DFT results

Pd4InBi [P-6m2], at 8 GPa
functional: PBE
average volume per atom: 17.1 Å^3/atom

Mg6As2BiSb [Ama2]
functional: PBE
heat of formation: -0.41 eV atom⁻¹

trigonal CoAg2Cu5 [P3m1]
functional: EAM (force field)
elastic tensor component C44: 25.81 GPa

orthorhombic TaVFe [Amm2]
functional: PBE
cell parameter a: 7.953 Å
lattice constant b: 4.953 Å
unit-cell edge length c: 8.525 Å

tetragonal BaSrIrO4 [I4mm], ε_[100] = -4.5%, uniaxial
functional: PBE
density of electronic states g(E) within roughly 0.2 eV on either side of the Fermi level: 0.322 states/eV per atom
uniaxial stress (+ tensile, − compressive): -6.781 GPa

hexagonal Y2O2S [P-3m1]
functional: PBEsol
total (electronic + ionic) dielectric constant: 13.7
measured: static permittivity = 18 (approximate)

monoclinic Ga6Se7 [P21/m], (001) biaxial strain, ε = +1.5%
functional: vdW-DF-cx
calculated band gap: 0.00 eV

hexagonal GaN [P63/mmc]
functional: rev-vdW-DF2
average volume per atom: 15.7 Å^3/atom
measured: GaN (P63mc): volume = 11.52 Å³/atom (diffraction)

WTa3N2 [Imm2]
functional: LAK
density of electronic states g(E) within roughly 0.2 eV on either side of the Fermi level: 0.365 states/eV per atom

CuCoPtNi [Pmmm]
functional: PBEsol
calculated band gap: 0.00 eV

rhombohedral Au4GaPb [R3], under an applied pressure of 12 GPa
functional: PBEsol
cell parameter a: 5.253 Å
unit-cell edge length c: 13.23 Å
calculated density: 16.77 g/cm^3
mean distance to the closest neighbouring atom: 2.741 Å
minimum first-shell distance around Ga: 2.721 Å
longest Ga bond length in the first coordination shell: 2.721 Å

trigonal IrSe2 [P-3m1], under biaxial strain of +2.4% in the (0001) plane, other dimensions fixed
functional: rev-vdW-DF2
calculated band gap: 0.00 eV
measured: unstrained IrSe2 (Pnma): optical gap = 1.0 eV (300 K, direct, approximate)

Li2PtF6 [P42/mnm], +3% biaxial strain in the (001) plane
functional: mBJ
remark: doubtful
CBM effective mass: 3.30 m₀

monoclinic Si6C5 [C2/m]
functional: vdW-DF-cx
remark: doubtful: it includes the strain energy of another functional's geometry
heat of formation: 0.56 eV atom⁻¹

Mo4Se5S3 [Cm], -0.5% uniaxial strain along [010]
functional: LDA
average volume per atom: 18.6 Å^3/atom

HfTi2NbSi8 [Amm2], +4.5% biaxial strain in the (001) plane, other dimensions held
functional: SevenNet-l3i5 (machine-learned potential)
strain energy: 65.22 meV atom⁻¹
average in-plane stress (tensile positive): 13.71 GPa

orthorhombic PtAuPd2Zn4 [Pmmm]
functional: PBEsol
density of electronic states g(E) within roughly 0.2 eV on either side of the Fermi level: 0.265 states/eV per atom

tetragonal ScGaAl2As4 [I4/mmm]
functional: r2SCAN
average volume per atom: 19.2 Å^3/atom

orthorhombic TiMo2CrB4 [Amm2]
functional: r2SCAN
density of electronic states g(E) within roughly 0.2 eV on either side of the Fermi level: 0.410 states/eV per atom
spin polarisation of the electronic states near the Fermi level: 45.74 %
largest single-site spin moment (m_max): 2.001 Bohr magnetons

Ca2InPO2 [I4/mmm]
functional: PBEsol
remark: doubtful: the gap is so narrow that the bands may be crossed or inverted
calculated band gap: 0.11 eV

NaLiNb2O4 [P-3m1]
functional: HSE06
calculated lowest direct bandgap: 2.392 eV

orthorhombic HgGa2S4 [Ama2], (001) biaxial strain, ε = +1.2%
functional: PBE
calculated lowest direct bandgap: 0.652 eV
measured: unstrained HgGa2S4 (I-4): smallest direct gap = 2.84 eV

B20 MnSi [P213], -1.6% biaxial strain in the (001) plane
functional: PBE
net spin moment: 0.46 μB per atom
measured: unstrained MnSi (cubic B20, P213): saturation moment per atom = 0.2 μB (single crystal, SQUID magnetometry)

monoclinic PdPt3Ge2Si2 [Pm], (001) biaxial strain, ε = -2.4%
functional: MACE-MPA-0 (machine-learned potential)
average volume per atom: 15.5 Å^3/atom